formula	space group	case	theory	remark	result	lab value
germanium dioxide	I41/amd	-	PBEsol	-	static dielectric constant κ 11.8	GeO2 (P42/mnm): static permittivity 14.5 (single crystal, in the basal plane, infrared reflectance)
Mg5GaSn	P4/mmm	-	HSE06	-	heat of formation -0.13 eV/atom	-
CaZn3SSe3	P3m1	-	optB88-vdW	-	V/N 25.4 A^3/atom	-
PtGaGe	F-43m	-	LDA	-	second-order elastic constant C44 30.76 GPa; Voigt-Reuss-Hill Poisson ratio ν_VRH 0.413; longitudinal wave velocity of the polycrystalline aggregate 4.037 km/s; shear sound speed (polycrystalline) 1.552 km/s; Debye temperature from elastic constants 203.1 K	-
MgCd2ZnO4	Cm	-	PBEsol	-	m_e* 0.11 mₑ	-
MgGa2O4	Cmcm	-	LDA	doubtful: it includes the strain energy of another functional's geometry	heat of formation -2.39 eV/atom	-
cadmium gallium selenide	P-42m	-	r2SCAN	-	heat of formation -0.73 eV/atom	-
Ti4Zn	I4/mmm	+1.2% biaxial strain in the (100) plane	PBEsol	without LO-TO splitting	highest phonon wavenumber at q = 0 (without LO–TO splitting) 253 1/cm	-
Sn3Pb6Si	R3m	-	PBEsol	-	electronic density of states near the Fermi level (within about 0.2 eV) 0.230 states/eV per atom	-
CaY2InN	P4/mmm	-	OFR2	-	V/N 22.1 A^3/atom	-
BaCaBeSb2	Cmc21	(100) biaxial strain, ε_∥ = +1.6%, ε_⊥ = 0	PBEsol	without LO-TO splitting	highest phonon wavenumber at q = 0 (without LO–TO splitting) 353 1/cm	-
Nb2Mo4IrPt	Pmmm	-	SCAN	-	electronic density of states near the Fermi level (within about 0.2 eV) 1.046 states/eV per atom	-
Ba2PbF6	Immm	-0.8% biaxial strain in the (010) plane	r2SCAN	-	lowest zone-center optical phonon frequency (negative if imaginary) 40.28 1/cm	-
HfRuRh2B	P4/mmm	-	r2SCAN	-	volumetric mass density 12.03 g/cc; ⟨d_NN⟩ 2.212 angstrom; cell parameter a 4.077 angstrom; c lattice constant 4.122 angstrom; average Hf-site bond length (12 nearest neighbors) 2.893 angstrom	-
Au4In2Sn3BiSb2	I-42m	-	r2SCAN	-	lowest zone-center optical phonon frequency (negative if imaginary) 23.72 1/cm	-
silver indium telluride	C2/m	-	r2SCAN	-	electronic density of states near the Fermi level (within about 0.4 eV) 0.431 states/eV per atom; frequency of the highest optical mode at Γ in the computed cell 134.0 1/cm	-